Computed values

Within PBEsol, ordered MgSe<sub>0.5</sub>Te<sub>0.5</sub> (space group I-42d) is found to have a lowest optical phonon frequency at Γ (imaginary shown as negative) of 58.58 1/cm, a Tr(κ<sub>L</sub>)/3 at room temperature of 7.142 W/(m·K), a κ<sub>L</sub> (⊥ c, 300 K) of 7.272 W/(m·K), a c-axis lattice thermal conductivity at room temperature of 6.880 W/(m·K) and an isotropic average of the lattice thermal conductivity tensor at room temperature in the absence of isotopic disorder of 7.375 W/(m·K).
PdS<sub>2</sub>Cl<sub>6</sub> (space group P-1) (at p = 2 GPa) was studied in HSE12, where its theoretical energy gap equals 3.36 eV.
TlLiMg3O4 (space group Cm) was studied in r²SCAN, where its ρ<sub>calc</sub> equals 5.094 g/cm^3, its ⟨d<sub>NN</sub>⟩ equals 2.042 angstrom, its a-axis lattice constant equals 11.32 angstrom, its lattice parameter b equals 3.465 angstrom, its c-axis length equals 7.960 angstrom and its β (conventional cell) equals 133.4 °.
Sr7MgSi4 (space group P-43m) was studied in PBEsol (remark: doubtful: the gap is so narrow that the bands may be inverted), where its electron effective mass m* equals 0.82 m0.
ordered Ge<sub>0.25</sub>Si<sub>0.75</sub> (space group P-3m1) was studied in GFN1-xTB (tight binding) (remark: without LO-TO splitting), where its highest phonon wavenumber at q = 0 (without LO–TO splitting) equals 449 1/cm. Measurements on Ge0.25Si0.75 (diamond-type random alloy, Fd-3m) find a highest zone-centre phonon of 502 cm⁻¹ (film, 300 K, Raman scattering).
Within DD-r2SCANH, LaScO3 (space group R3c) (on the lattice of YScO3) is found to have a theoretical min. direct gap of 6.955 eV. In the lab, unstrained LaScO3 (Pnma) shows a band gap of 6.0 eV (onset of optical conductivity).
β-cristobalite-type germanium oxide (space group I-42d) was studied in HSE06, where its theoretical min. direct gap equals 6.029 eV. In the lab, GeO2 (rutile, P42/mnm) shows a band gap of 4.68 eV (10 K, optical absorption).
FeCo<sub>3</sub>Sn<sub>8</sub> intermetallic (space group P422) was studied in BLYP (remark: doubtful: it includes the strain energy of another functional's geometry), where its formation energy per atom equals 0.30 eV atom⁻¹.